Simulation summary

compound; space group; system; measured; method; remark; result
BiScSe2Te; #160; -; -; LDA; -; heat of formation -0.9 eV/atom
Al3As2Sb; #156; -; -; PET-OMat-S (machine-learned potential); -; lowest q = 0 optical phonon frequency ν_opt (minus sign if imaginary) 51.52 cm^-1
InLiS2; #156; -; InLiS2 (Pna21): highest zone-centre phonon 400.4 cm⁻¹ (single crystal, polarized infrared reflectivity fit); GGA-PBEsol; without LO-TO splitting; maximum zone-center phonon frequency (no LO-TO splitting) 428 cm^-1
Cu6GaSn; #25; (001)-plane biaxial strain: -1.6%; -; GGA-PBEsol; -; "maximum first-shell Sn–neighbour separation r_max 2.707 angstrom; ε_⊥ (normal to the (001) plane) 1.882 %"
NiO; #166; +3.6% [1-100]/[0001] shear strain; unstrained NiO (rhombohedral, R-3m): ordered moment 2 μB (for Ni, neutron diffraction); GGA-PBEsol; -; "maximum spin magnetic moment on a single atom 1.261 μ_B; strain energy per atom 3.620 meV per atom; tangential stress 3.669 GPa"
wurtzite GaN; -; -; highest zone-centre phonon 692 cm⁻¹ (300 K, inelastic x-ray scattering); GGA-PBEsol; without LO-TO splitting; maximum zone-center phonon frequency (no LO-TO splitting) 680 cm^-1
AuInO4Zn; #160; same cell size and shape as ZnAuGaO4; -; PBE+D3; -; near-Fermi-level density of states (DOS, window half-width ≈ 0.2 eV) 0.228 states/eV per atom
PtS4Zr; #10; uniaxial [001] strain of +3%, laterally clamped; -; MACE-MPA-0+D3(BJ) (machine-learned potential); -; "strain energy per atom 5.085 meV per atom; applied uniaxial stress (σ > 0 for tension) 2.501 GPa"